DFT results

compound  space group  system  experimental value  theory  remark  result
Ta2AuAg  Pmmm, no. 47  -  -  MACE-MPA-0 (machine-learned potential)  -  shear modulus (Hill average) 56.07 GPa; Young's modulus (Hill average) 152.6 GPa; Poisson's ratio (Hill average) 0.361; longitudinal speed of sound in a polycrystal 4.024 km/s; transverse speed of sound in a polycrystal 1.877 km/s; elastic Debye temperature 242.9 K
TiTaAl2  C2/m, no. 12  -  -  MACE-MPA-0 (machine-learned potential)  -  shear modulus (Hill average) 66.87 GPa; Young's modulus (Hill average) 175.1 GPa; Poisson's ratio (Hill average) 0.309; longitudinal speed of sound in a polycrystal 5.800 km/s; transverse speed of sound in a polycrystal 3.049 km/s; elastic Debye temperature 400.2 K
ordered GaP0.8As0.2  Cm, no. 8  -  -  GFN1-xTB (tight binding)  -  shear modulus (Hill average) 37.22 GPa; Young's modulus (Hill average) 94.12 GPa; Poisson's ratio (Hill average) 0.265; Vickers hardness (empirical estimate) 5.620 GPa; longitudinal speed of sound in a polycrystal 5.394 km/s; transverse speed of sound in a polycrystal 3.052 km/s
YScAlN3  P3m1, no. 156  on the lattice of YScGaN3  -  PET-MAD-S 1.6 (machine-learned potential)  -  shear modulus (Hill average) 100.5 GPa; Young's modulus (Hill average) 251.1 GPa; elastic constant C11 315.5 GPa; elastic constant C12 109.1 GPa; elastic constant C13 66.41 GPa; elastic constant C33 389.6 GPa
ordered AlSb0.25P0.75  P-43m, no. 215  on the lattice of Al4AsP3  -  DFT (PBEsol)  -  shear modulus (Hill average) 39.04 GPa; Young's modulus (Hill average) 103.4 GPa; elastic constant C11 132.7 GPa; elastic constant C12 81.19 GPa; elastic constant C44 51.58 GPa
aluminum phosphide  R-3m, no. 166  -  -  GFN1-xTB (tight binding)  -  shear modulus (Hill average) 27.01 GPa; Young's modulus (Hill average) 69.62 GPa; elastic constant C11 84.09 GPa; elastic constant C12 30.39 GPa; elastic constant C13 35.98 GPa; elastic constant C33 135.3 GPa
face-centered cubic nickel  -  -  shear modulus 79 GPa (soft-annealed), Young's modulus 207 GPa (fcc, average), C11 251 GPa (cubic, single crystal, 298 K, adiabatic), C12 150.8 GPa (fcc), C44 123.5 GPa (10 MHz pulse-echo), Poisson's ratio 0.3 (annealed)  PET-OMat-S (machine-learned potential)  -  shear modulus (Hill average) 93.10 GPa; Young's modulus (Hill average) 242.8 GPa; elastic constant C11 283.6 GPa; elastic constant C12 168.2 GPa; elastic constant C44 128.3 GPa; Poisson's ratio (Hill average) 0.304
WSiC2  Pm, no. 6  -  -  SevenNet-l3i5 (machine-learned potential)  -  shear modulus (Hill average) 54.16 GPa; Young's modulus (Hill average) 151.8 GPa; Poisson's ratio (Hill average) 0.402; longitudinal speed of sound in a polycrystal 6.262 km/s; transverse speed of sound in a polycrystal 2.539 km/s; elastic Debye temperature 377.4 K
hexagonal cadmium telluride  -  started as wurtzite  CdTe (F-43m): shear modulus 13.9 GPa (polycrystal); CdTe (cubic, F-43m): Young's modulus 36.52 GPa  PBEsol+D3(BJ)  -  shear modulus (Hill average) 11.61 GPa; Young's modulus (Hill average) 32.15 GPa; elastic constant C11 62.60 GPa; elastic constant C12 41.96 GPa; elastic constant C13 33.92 GPa
L12 lanthanum tristannide  Pm-3m, no. 221  -  Young's modulus 64 GPa (nanoindentation), C11 70.5 GPa (295 K, inelastic neutron scattering), C12 42 GPa (295 K, inelastic neutron scattering), C44 33.5 GPa (295 K, inelastic neutron scattering)  PET-OMAD-S (machine-learned potential)  -  shear modulus (Hill average) 16.51 GPa; Young's modulus (Hill average) 45.28 GPa; elastic constant C11 67.58 GPa; elastic constant C12 53.94 GPa; elastic constant C44 29.41 GPa; Poisson's ratio (Hill average) 0.371
CdZnPbO4  Pmma  -  -  DFT (PBE)  doubtful  shear modulus (Hill average) 39.33 GPa; Young's modulus (Hill average) 106.0 GPa; Poisson's ratio (Hill average) 0.347; longitudinal speed of sound in a polycrystal 4.720 km/s; transverse speed of sound in a polycrystal 2.284 km/s; elastic Debye temperature 316.1 K
Hf2VWMn4  R-3m, no. 166  -  -  PET-OMat-S (machine-learned potential)  -  shear modulus (Hill average) 75.70 GPa; Young's modulus (Hill average) 200.7 GPa; elastic constant C11 287.4 GPa; elastic constant C12 131.9 GPa; elastic constant C13 155.6 GPa; elastic constant C33 267.3 GPa
Fe6CoPt  P4/mmm, no. 123  -  -  PET-OMat-S (machine-learned potential)  -  shear modulus (Hill average) 71.53 GPa; Young's modulus (Hill average) 187.6 GPa; elastic constant C11 281.6 GPa; elastic constant C12 68.82 GPa; elastic constant C13 143.9 GPa; elastic constant C33 217.9 GPa
Ga3P2Sb  P3m1, no. 156  on the lattice of In3P2Sb  -  MACE-MPA-0 (machine-learned potential)  -  shear modulus (Hill average) 22.26 GPa; Young's modulus (Hill average) 44.04 GPa; elastic constant C11 50.87 GPa; elastic constant C12 3.88 GPa; elastic constant C13 -2.75 GPa; elastic constant C33 34.68 GPa
KCrAs2S7  C2, no. 5  -  -  SevenNet-0 (machine-learned potential)  -  shear modulus (Hill average) 6.96 GPa; Young's modulus (Hill average) 18.02 GPa; Poisson's ratio (Hill average) 0.295; longitudinal speed of sound in a polycrystal 3.030 km/s; transverse speed of sound in a polycrystal 1.633 km/s; elastic Debye temperature 181.1 K
Co2Ni2GeSi3  Pm  -  -  GFN1-xTB (tight binding)  -  shear modulus (Hill average) 50.20 GPa; Young's modulus (Hill average) 132.9 GPa
CoPd3Ge2Si2  Pm, no. 6  -  -  MACE-MPA-0 (machine-learned potential)  -  shear modulus (Hill average) 54.88 GPa; Young's modulus (Hill average) 145.3 GPa; Poisson's ratio (Hill average) 0.324; longitudinal speed of sound in a polycrystal 5.078 km/s; transverse speed of sound in a polycrystal 2.589 km/s; elastic Debye temperature 352.6 K
ordered SrHf0.5Ti0.5O3  P4/m, no. 83  -  -  SevenNet-0 (machine-learned potential)  -  shear modulus (Hill average) 96.69 GPa; Young's modulus (Hill average) 241.9 GPa; elastic constant C11 264.9 GPa; elastic constant C12 89.29 GPa; elastic constant C13 106.2 GPa; elastic constant C33 336.8 GPa
CuCoNiAl3  P3m1, no. 156  -  -  PET-OMat-S (machine-learned potential)  -  shear modulus (Hill average) 61.93 GPa; Young's modulus (Hill average) 163.1 GPa; elastic constant C11 271.5 GPa; elastic constant C12 102.8 GPa; elastic constant C13 75.64 GPa; elastic constant C33 286.7 GPa
B2 MgGd  Pm-3m  -  -  MACE-MPA-0 (machine-learned potential)  -  shear modulus (Hill average) 24.34 GPa; Young's modulus (Hill average) 60.75 GPa; elastic constant C11 54.89 GPa; elastic constant C12 32.82 GPa; elastic constant C44 41.02 GPa; Poisson's ratio (Hill average) 0.248
CdSe  Fm-3m  -  CdSe (P63mc): shear modulus 15 GPa (polycrystal, 298 K), Young's modulus 42 GPa, Poisson's ratio 0.37  PET-OMAD-S (machine-learned potential)  -  shear modulus (Hill average) 30.33 GPa; Young's modulus (Hill average) 78.92 GPa; elastic constant C11 123.9 GPa; elastic constant C12 37.20 GPa; elastic constant C44 23.80 GPa; Poisson's ratio (Hill average) 0.301
cubic perovskite lead zirconate  -  -  C11 180 GPa (cubic perovskite, single crystal, paraelectric phase, just above Tc, slightly clamped, Brillouin light scattering), C44 71.3 GPa (cubic perovskite, single crystal, paraelectric phase, about 151 K above the antiferroelectric transition, Brillouin light scattering)  DFT (PBE)  -  shear modulus (Hill average) 78.13 GPa; Young's modulus (Hill average) 201.0 GPa; elastic constant C11 294.0 GPa; elastic constant C12 88.13 GPa; elastic constant C44 64.88 GPa; Poisson's ratio (Hill average) 0.286
silicon carbide  R-3m, no. 166  -  SiC (6H, P63mc): shear modulus 194 GPa (ceramic, representative of fully dense polycrystal); SiC (α (mainly 6H), P63mc): Young's modulus 423 GPa (ceramic, pressureless sintered with B, residual graphite, density 3.163 g/cm3, ultrasonic wave speeds)  GFN1-xTB (tight binding)  -  shear modulus (Hill average) 124.9 GPa; Young's modulus (Hill average) 309.2 GPa; elastic constant C11 381.9 GPa; elastic constant C12 105.6 GPa; elastic constant C13 84.92 GPa; elastic constant C33 459.8 GPa
Zr2CuSe4  Fd-3m, no. 227  -  -  PET-OMAD-S (machine-learned potential)  -  shear modulus (Hill average) 17.71 GPa; Young's modulus (Hill average) 49.56 GPa; elastic constant C11 108.6 GPa; elastic constant C12 68.27 GPa; elastic constant C44 16.24 GPa
theta-alumina  -  -  Al2O3 (phase not stated): shear modulus 162 GPa, Young's modulus 380 GPa (fiber), longitudinal speed of sound 11.1 km/s; Al2O3 (sapphire, R-3c): Poisson's ratio 0.27 (293 K); Al2O3 (α-Al2O3, R-3c): Debye temperature 1035 K (298 K, from elastic constants, Hill average of single-crystal constants, resonance); Al2O3 (α-corundum structure, R-3c): transverse speed of sound 6.37 km/s (polycrystal, bulk density 3.972 g/cm3)  CHGNet 0.3.0 (machine-learned potential)  -  shear modulus (Hill average) 74.31 GPa; Young's modulus (Hill average) 193.8 GPa; Poisson's ratio (Hill average) 0.304; longitudinal speed of sound in a polycrystal 8.681 km/s; transverse speed of sound in a polycrystal 4.605 km/s; elastic Debye temperature 719.3 K
W3Ag  P2/m  -  -  PET-OMAD-S (machine-learned potential)  -  shear modulus (Hill average) 77.69 GPa; Young's modulus (Hill average) 211.5 GPa; Poisson's ratio (Hill average) 0.361; longitudinal speed of sound in a polycrystal 4.549 km/s; transverse speed of sound in a polycrystal 2.121 km/s; elastic Debye temperature 283.1 K
Sr2RuSnO6  P4/mmm, no. 123  -  -  SevenNet-l3i5 (machine-learned potential)  -  shear modulus (Hill average) 74.99 GPa; Young's modulus (Hill average) 193.3 GPa; elastic constant C11 275.1 GPa; elastic constant C12 92.59 GPa; elastic constant C13 89.02 GPa; elastic constant C33 282.1 GPa
L12 YPd3  Pm-3m  -  -  PET-OMat-S (machine-learned potential)  -  shear modulus (Hill average) 48.01 GPa; Young's modulus (Hill average) 127.1 GPa; elastic constant C11 161.8 GPa; elastic constant C12 99.50 GPa; elastic constant C44 64.20 GPa; Poisson's ratio (Hill average) 0.324
BAl2Sb2As  P3m1, no. 156  -  -  SevenNet-l3i5 (machine-learned potential)  -  shear modulus (Hill average) 16.02 GPa; Young's modulus (Hill average) 43.93 GPa; elastic constant C11 64.99 GPa; elastic constant C12 42.71 GPa; elastic constant C13 50.20 GPa; elastic constant C33 119.2 GPa
α-tin  -  -  C11 70 GPa (inelastic neutron scattering data), C12 29.3 GPa (semiconducting form), C44 36.2 GPa (inelastic neutron scattering); Sn (I41/amd): Young's modulus 49.9 GPa (cast); Sn (tetragonal, I41/amd): Poisson's ratio 0.33 (298 K); Sn (β (tetragonal), I41/amd): shear modulus 20.6 GPa  DFT (LDA)  -  shear modulus (Hill average) 27.72 GPa; Young's modulus (Hill average) 69.16 GPa; elastic constant C11 72.23 GPa; elastic constant C12 32.38 GPa; elastic constant C44 34.58 GPa; Poisson's ratio (Hill average) 0.248
Fe4CoPtNi2  P4/mmm  -  -  MACE-MPA-0 (machine-learned potential)  -  shear modulus (Hill average) 78.12 GPa; Young's modulus (Hill average) 205.0 GPa; elastic constant C11 221.9 GPa; elastic constant C12 139.2 GPa; elastic constant C13 160.9 GPa; elastic constant C33 302.2 GPa
Ca4P2O  I4/mmm, no. 139  -  -  r2SCAN+rVV10  -  shear modulus (Hill average) 49.64 GPa; Young's modulus (Hill average) 119.9 GPa; elastic constant C11 154.4 GPa; elastic constant C12 21.84 GPa; elastic constant C13 32.28 GPa